PBE0 run on 1T-ZrS2 (P-3m1) finished: calculated band gap = 2.64 eV; vs measured: band gap = 1.68 eV (n-type)
B3LYP run on PbBiO2Cl (Cmcm, No. 63) finished: calculated smallest direct band-gap energy Eg,dir = 3.73 eV; vs measured: optical gap = 2.45 eV (at an unstated temperature, by diffuse reflectance, on a powder)
HSE06, corrected for spin-orbit coupling run on cubic barium tin oxide finished: formation energy per atom = -2.25 eV/atom
rev-vdW-DF2 run on Cd4P2I3 (Pbca, No. 61) finished: volume per atom = 29.1 Å^3/atom; vs measured: volume = 28.83 Å³/atom (diffraction)
PBE0 run on NaCl-type ytterbium(II) sulfide finished: formation energy per atom = -2.30 eV/atom; vs measured: formation enthalpy = -97.9 kcal/mol, or -2.12 eV/atom (298 K)
r2SCAN run on L21 Mn2VGa finished: formation energy per atom = -0.31 eV/atom
BEEF-vdW run on LiV3O8 (P21/m) (remark: without LO-TO splitting) finished: highest phonon wavenumber at q = 0 (without LO–TO splitting) = 1021 cm^-1
r²SCAN+rVV10 run on PdSe (palladium monoselenide) (P42/mbc, No. 135) finished: calculated smallest direct band-gap energy Eg,dir = 0.50 eV
revPBE run on rock-salt SrS (Fm-3m) finished: volume per atom = 28.6 Å^3/atom; vs measured: volume = 27.26 Å³/atom (diffraction)
PBE0 run on Ni3(BO3)2 (Pnnm) finished: ε∞ = 3.59
PBEsol run on rock-salt LiBr (Fm-3m) (remark: without LO-TO splitting) finished: highest phonon wavenumber at q = 0 (without LO–TO splitting) = 179 cm^-1; vs measured: LiBr (Fm-3m): highest zone-centre phonon = 170 cm⁻¹ (film, far-infrared transmission)
r²SCAN0 run on hcp Tm (P63/mmc) (remark: perhaps far from converged in the k-mesh) finished: Debye temperature = 221 K; vs measured: Debye temperature = 200 K
PBE run on ZrSiS (P4/nmm) finished: formation energy per atom = -1.23 eV/atom
HSE06+D3 run on Ta4AlC3 MAX phase finished: elastic constant C33 = 430 GPa, elastic constant C44 = 217 GPa, elastic constant C66 = 166 GPa
BEEF-vdW run on Li3NiCoMnO6 (C2, No. 5) (remark: in its own antiferromagnetic order) finished: net spin moment = 0.00 μ_B/atom
r²SCAN0 run on orthorhombic palladium diselenide (remark: without LO-TO splitting) finished: highest phonon wavenumber at q = 0 (without LO–TO splitting) = 293 cm^-1; vs measured: highest zone-centre phonon = 271.5 cm⁻¹ (orthorhombic puckered pentagonal layered, 300 K, Raman)